First-principles data

At the r2SCAN level, GaZnSrSi5As2 [P3m1, no. 156] shows a magnetic moment of 0.00 μB per atom.

According to AMSET without the carriers' screening of phonons (r²SCAN's bands fitted to HSE06's, with spin-orbit coupling), Cu3Au3Ta2Se8 [C222] has a relative contribution of polar optical phonons to hole scattering in the pure crystal at 600 K of 90 %, a thermoelectric power factor (PF) anisotropy ratio, best/worst axis, with hole doping optimized for the best axis (AMSET, T = 600 K) of 4.3, a maximum p-type power factor along the best axis at 600 K from AMSET of 28.1 μW/(cm K²), an AMSET-predicted p-type electrical conductivity at a carrier density of 10¹⁹ cm⁻³ and T = 600 K of 56 S/cm and a μp from AMSET at 600 K and 10¹⁹ holes/cm³ of 35 cm²/(V s).

According to r²SCAN+rVV10, ordered Rb0.75K0.25Te [Pbam, no. 55] has a modulus of rigidity of 11 GPa and a Young's modulus (Y) of 26 GPa.

As measured, Ta (P42/mnm) has a Young's modulus of 188 GPa (film, nanoindentation). As measured, Ta (bcc, Im-3m) has a shear modulus of 69.2 GPa (polycrystal, 298 K). According to r2SCAN, β-tantalum metal [P42/mnm, no. 136] has a modulus of rigidity of 66 GPa and a Young's modulus (Y) of 178 GPa.